Simulation summary

## PdNb2Se6 (C2/m), antimony-on-selenium substitution (site 2 of 3), site fraction 1/30
HSE06+D3(BJ) results
density of states within about 0.4 eV of the Fermi level: 0.178 states/eV per atom

## HfPd5In4 (P4/mmm), (110) surface, 4.7 Å thick
DFT (r2SCAN) results
work function: 4.3 eV

## TiWB2 (Pmc21)
DFT-PBEsol results
energy of formation: -0.8 eV/atom

## SnGe2 (Cmcm), (001) surface, hydrogen-terminated film, 6.9 Å thick
r2SCAN+SOC results
work function: 4.1 eV

## HfTiCu3 (P4/nmm)
DFT-PBEsol results
remark: without LO-TO splitting
top optical phonon: 314 cm-1

## RbGeSbBr6 (P312), neutral lithium interstitial defect, 27-atom host supercell
AM05 results
remark: doubtful: the cell's symmetry or starting geometry may have kept it from a lower structure
largest spin moment on one atom: 0.290 μB

## L12 Fe3Pt (Pm-3m), (311) surface, 6.6 Å thick
DFT (r2SCAN) results
surface energy: 2.3 J/m2

## ordered Cd0.4Zn0.6S (C2), indium-on-zinc substitution (site 2 of 2), site fraction 1/9
DFT (r2SCAN) results
lattice constant a: 12.60 Å
lattice constant b: 5.639 Å
lattice constant c: 8.890 Å
mean distance from the doped site to its 4 nearest neighbours: 2.579 Å
change in volume per atom: 3.098 %

## GaBiTe2 (R-3m), sulfur-on-tellurium substitution, site fraction 1/14
HSE12+SOC results
calculated widest gap near the Fermi level: 0.456 eV
calculated gap between filled and empty levels: 0.456 eV

## Ta3W13 (Amm2)
SOGGA results
density of states within about 0.4 eV of the Fermi level: 0.394 states/eV per atom

## kesterite-type CZGeS, scandium-on-zinc substitution, site fraction 1/5
r2SCAN+D3(BJ)-ATM results
remark: doubtful: the moment doesn't fit the electron count, so bands are partly filled on this k-mesh
calculated widest gap near the Fermi level: 0.965 eV
calculated gap between filled and empty levels: 0.000 eV
lab value: undoped Cu2ZnGeS4 (I-4): band gap 2.25 eV (single crystal, spectroscopic ellipsometry at room temperature)

## Ag2Al (C2/c), (100) surface, 10.6 Å thick
DFT-PBEsol results
work function: 4.3 eV

## Cu2MnSiS4 (I-42m)
PET-OMat-S (machine-learned potential) results
volume: 19 Å³/atom

## CaNi2RuO6 (R3), neutral helium interstitial defect, 40-atom host supercell
hybrid DFT (HSE06) results
net spin moment of the cell: 24 μB
largest spin moment on one atom: 1.882 μB

## ZrFe4Si2 (P4_2/mnm)
hybrid DFT (HSE06) results
remark: doubtful
volume: 14 Å³/atom

## Ti2Ni2CuAl5 (P4/mbm), (100) surface, 13.0 Å film
hybrid DFT (HSE06) results
remark: doubtful: it includes the strain energy of another functional's geometry
surface energy: 2.0 J/m2

## Rb2PdI6 (Fm-3m), (111) surface, 12.8 Å film
HSEsol results
calculated smallest direct gap: 0.840 eV

## manganese metagermanate (Cmcm), neutral germanium on the manganese site, 30-atom cell, chemical potentials of the pure elements
DFT-PBEsol results
remark: not the ground state
defect formation energy: 0.8 eV

## TaMoS3Se (P3m1), arsenic-on-selenium substitution (next to 3 Ta), site fraction 1/6
PBEsol+DMFT results
largest lasting moment of a d shell in the paramagnet: 0.071 μB
largest instantaneous moment of a d shell: 1.747 μB

## ordered Ba0.25Ca0.75O (Pm-3m)
rigid-ion Morse (force field) results
volume: 16 Å³/atom

## HfNi6Sb (P4/mmm)
HLE17 results
density of states within about 0.4 eV of the Fermi level: 0.514 states/eV per atom

## L12 trinickel aluminide, (311) surface, 4.2 Å thick
DFT-PBEsol results
mean distance to the nearest neighbour: 2.356 Å
distance between the film's outermost nuclei: 3.041 Å
shortest distance between two atoms: 2.333 Å

## Ta5Mo4 (I4/mmm), (101) surface, 12.1 Å film
DFT (r2SCAN) results
mean distance to the nearest neighbour: 2.671 Å
distance between the film's outermost nuclei: 10.80 Å
shortest distance between two atoms: 2.550 Å

## IrCo3Ni (R3m), (11-20) surface, 5.1 Å film
DFT (LDA) results
calculated band gap: 0.0 eV